DFT results

[GGA-PBEsol] Re2C [P63/mmc]: cell parameter a = 2.839 angstrom, lattice constant c = 9.832 angstrom; vs measured: a = 2.842, c = 9.858 Å (powder XRD)
[GGA-PBE] zinc silicon nitride [R3m]: computed width of the largest electronic gap close to E_F = 0.583 eV, computed E_gap (HOMO-LUMO) = 0.583 eV
[GGA-PBEsol] TaVC2 [P4/mmm], (110) surface, film 10.9 angstroms in thickness (remark: doubtful: it includes the strain energy of another functional's geometry): surface energy σ = 1.69 J/m²
[GGA-PBEsol] Zn2CdO3 [P3m1], La_Cd, site fraction 1/4: computed width of the largest electronic gap close to E_F = 0.324 eV, computed E_gap (HOMO-LUMO) = 0.000 eV
[GGA-PBE] AlInCu2O4 [P-3m1]: V/N = 12.2 A^3/atom
[HSE] ScAlN2 [R-3m], (10-10) surface, 5.3 Å film: CBM depth below vacuum = 3.82 eV
[HSE03] InBNP [P3m1], (11-20) surface, film 8.4 angstroms in thickness: valence band maximum below the vacuum level = 5.08 eV
[GGA-PBE] B20 ruthenium monosilicide, Fe_Ru, with 12.5% iron: cell parameter a = 4.704 angstrom, ⟨d_NN⟩ (dopant site, 13-fold coordination) = 2.661 angstrom, volume change per atom = -1.946 %
[LDA] MoWC2S2 [Cm], (010) surface, film 5.6 angstroms in thickness: electron work function = 5.52 eV
[MACE-MPA-0 (machine-learned potential)] TaCrC2 [R-3m], (10-10) surface, film 4.4 angstroms in thickness: surface energy σ = 2.74 J/m²
[r2SCAN+D4] BiNa [P4/mmm], (110) surface, film 19.2 angstroms in thickness: electronic DOS in a window of about ±0.2 eV centered on the Fermi energy = 0.430 states/eV per atom
[GGA-PBEsol] NbTaN [P31m], Cl_N (site 2 of 2), site fraction 1/9: electronic DOS in a window of about ±0.4 eV centered on the Fermi energy = 0.511 states/eV per atom
[AM05] nickel, (111) surface, film 8.0 angstroms in thickness: electronic DOS in a window of about ±0.2 eV centered on the Fermi energy = 1.779 states/eV per atom, spin polarisation of the electronic states near the Fermi level = -80.63 %, largest local spin magnetic moment μ_spin = 0.652 μ_B
[PBE+D3(BJ)] CdI2-type platinum dioxide: formation energy = -0.43 eV per atom; vs measured: PtO2 (phase not stated): formation enthalpy = -134 kJ/mol (298 K)
[PBE+D3(BJ)] In4TeSe2S [P3m1], Al_In (site 1 of 4), site fraction 1/16: computed width of the largest electronic gap close to E_F = 0.311 eV, computed E_gap (HOMO-LUMO) = 0.311 eV
[PBE+D3] ordered Sb2Te2.5Se0.5, 2D form: formation energy = -0.02 eV per atom